Simulation summary

crystal; space group; system; experimental value; functional; computed energy gap [eV]
tetragonal KTaN₂; I4̄2d, No. 122; -; KTaN2 (Pbca): band gap 2.5 eV (powder, diffuse reflectance); PBEsol; 2.7
monoclinic Sr₃CoC₃P₂N; Pm, No. 6; -; -; LDA; 0.4
orthorhombic SrO₂; Cmcm, No. 63; (100) slab, 10.3 Å thick film; -; HSE06; 4.0
Sc2Zn3Si; Fmmm; -; -; HSE06; 0.0
monoclinic ZnTa₂O₆; C2, No. 5; -; ZnTa2O6 (Pbcn): band gap 4.36 eV; LDA; 3.8
rhombohedral SrCu; R3̄m, No. 166; -; -; r²SCAN; 0.0
Pt₃Ag₂; -; (0001)-cut slab, approx. thickness 12 Å, Cu instead of the outermost Pt; -; HSE06; 0.0
tetragonal Nb₈Au; I4/mmm, No. 139; (110) slab, 6.8 Å thick film; -; r²SCAN+SOC; 0.0
monoclinic VTaC₂; C2/m, No. 12; (100) slab, 6.5 Å thick film; -; HSE06; 0.0
ScIrGa; Pnma; (100) surface, 12.6 Å film; -; LDA; 0.0
tetragonal Ca₂Pd₂Bi; P4/mbm, No. 127; (100) slab, 3.9 Å thick film; -; v2-sregTM; 0.0
HfPtPd2; -; (100) film, about 10 Å thick ({110} on the underlying tetragonal axes), with Cu for the outermost Pd; -; HISS; 0.0
tetragonal MnNi₄Ge₆; I4̄2m, No. 121; -; -; HSE06; 0.0
monoclinic Nb₂S; C2/m, No. 12; -; -; HSE06; 0.0
BeCdSSe; P3m1; (11-20) surface, 13.3 Å film; -; HISS; 2.9
Pt₄Au; -; (101)-cut slab, ~10 Å slab cut parallel to {531} of the cubic parent structure, with Ni occupying the outermost Pt sites; -; HSE06; 0.0